O3-type CrNaS₂; PET-OMat-S (machine-learned potential); cell volume per atom 18 Å3/atom [experiment: volume = 17.67 Å³/atom (4 K, diffraction)]
GaAlP2 (P3m1), +0.8% uniaxial strain along [0001]; r2SCAN; cell volume per atom 20 Å3/atom
2H-AuAlO2 (P63/mmc); SevenNet-0 (machine-learned potential); cell volume per atom 12 Å3/atom
HfPtTe4 (P2/m); PBE+D3(BJ); cell volume per atom 27 Å3/atom
orthorhombic MoNb₂W (Pmm2), pressure: 12 GPa; PBE; cell volume per atom 16 Å3/atom
orthorhombic CuPdSn₈ (C222); PET-OMat-S (machine-learned potential); cell volume per atom 25 Å3/atom
cubic Al₃InP₄ (P-43m), (001)-plane biaxial strain: +0.5%; PBEsol; cell volume per atom 22 Å3/atom
NiAgCu4Al2 (R3m), +0.8% uniaxial strain along [11-20]; PET-OMat-S (machine-learned potential); cell volume per atom 13 Å3/atom
tetragonal O₆SeW (P4mm); PBEsol; cell volume per atom 13 Å3/atom
tetragonal Cu₂Gd₂Pb (P4/mbm); PBE+U; cell volume per atom 23 Å3/atom
tetragonal Cl₂Zn (P4₂/mnm); PBE; cell volume per atom 23 Å3/atom [experiment: Cl2Zn (P21/c): volume = 25.10 Å³/atom (diffraction)]
willemite-II N₄Si₃ (I-43d), pressure: 2 GPa; PBEsol; cell volume per atom 10 Å3/atom [experiment: N4Si3 (P63/m) at ambient pressure: volume = 10.39 Å³/atom (150 K, diffraction)]
Y2Mn2O3S3 (P-4m2); PBEsol; cell volume per atom 16 Å3/atom
monoclinic PbSe₂Te₂Zn₃ (Cm), (010)-plane biaxial strain: -1.2%; PBEsol; cell volume per atom 27 Å3/atom
trigonal Mg₂O₃Zn (P-3m1), -3.6% [0001] uniaxial strain; rigid-ion Morse (force field); cell volume per atom 9 Å3/atom
monoclinic C₃GeSi₈ (Cm), +2% [001] uniaxial strain; GFN1-xTB (tight binding); cell volume per atom 17 Å3/atom
hexagonal C₂TaV (P-6m2); PBE; cell volume per atom 10 Å3/atom
monoclinic AlB₄N₃Sb₂ (Cm); PBEsol; cell volume per atom 13 Å3/atom
trigonal S₃Se₅Sn₄ (P3m1); PBE+D3(BJ); cell volume per atom 23 Å3/atom
monoclinic Br₃Cs₂Ge₂I₃ (Cm), (001)-plane biaxial strain: -2.4%; PET-OMat-S (machine-learned potential); cell volume per atom 42 Å3/atom
hexagonal NaNbS₂ (P6₃/mmc), (10-10)-plane biaxial strain: -1.5%; PBE; cell volume per atom 18 Å3/atom [experiment: unstrained NaNbS2 (P63/mmc): volume = 17.81 Å³/atom (diffraction)]
cubic Laves phase Al₂Sc, pressure: 6 GPa; PBE; cell volume per atom 17 Å3/atom
hexagonal SbTi₆Zn (P-6m2), pressure: 7.5 GPa; PBE; cell volume per atom 16 Å3/atom
monoclinic IrOsSe₄ (P2/m), pressure: 2 GPa; rVV10; cell volume per atom 21 Å3/atom